First-principles data

| formula | space group | case | theory | atomic volume [Å³ per atom] | lab value |
|---|---|---|---|---|---|
| NbOsAs | F-43m | - | MS2 | 18 | - |
| MgCd3Te4 | I-42m | - | AM05 | 35 | - |
| Fe2GaGe | Fm-3m | - | HSE | 11 | - |
| In2Ga2N3Sb | R3m | at 16 gigapascals | HSE | 15 | - |
| Zr2CO | R-3m | - | r2SCAN+SOC | 13 | - |
| SrRhSn | P4/nmm | - | LDA | 24 | - |
| Mg2Si | Fm-3m | - | WC | 21 | volume 21.22 Å³/atom (diffraction) |
| MgIr2ZnGa2 | P-3m1 | - | LDA | 14 | - |
| InAl3N3P | Pm | -1.5% biaxial strain in the (001) plane | GGA-PBEsol | 13 | - |
| Ge3Si5 | P-4m2 | (110)-plane biaxial strain: +1.2% | Tersoff (force field) | 21 | - |
| SrO2 | Immm | - | HSE | 15 | SrO2 (I4/mmm): volume 13.76 Å³/atom (diffraction) |
| CsRb2KH4 | Cmmm | - | GGA-PBEsol | 26 | - |
| Li2HgGeS2Te2 | C2 | - | LC-ωPBE | 25 | - |
| Ca3SeSiC2 | Cmmm | - | HISS | 25 | - |
| MgAl2O4 spinel | - | uniaxial strain ∥ [111]: -4.5% | r²SCAN | 9 | unstrained MgAl2O4 (Fd-3m): volume 9.87 Å³/atom (diffraction) |
| L21 MgSnNi2 | - | - | r2SCAN-L | 14 | volume 14.17 Å³/atom (diffraction) |
| Cd2Mg2SeTe3 | R3m | - | r²SCAN | 33 | - |
| B2 PdCu | Pm-3m | - | EAM (force field) | 14 | volume 13.34 Å³/atom (diffraction) |
| Si3Ge2Sn | I-4m2 | uniaxial strain ∥ [001]: -1.2% | LDA | 23 | - |
| Mg2CdPd3Zn2 | Immm | - | r2SCAN+rVV10 | 15 | - |
| Cd3ZnS3Te | P3m1 | - | HISS | 26 | - |
| InAlN2 | P3m1 | at 6 gigapascals | OFR2 | 13 | - |
| YTiPdCu | F-43m | - | r²SCAN | 18 | - |
| BaBeGeO4 | Cm | - | r²SCAN | 14 | - |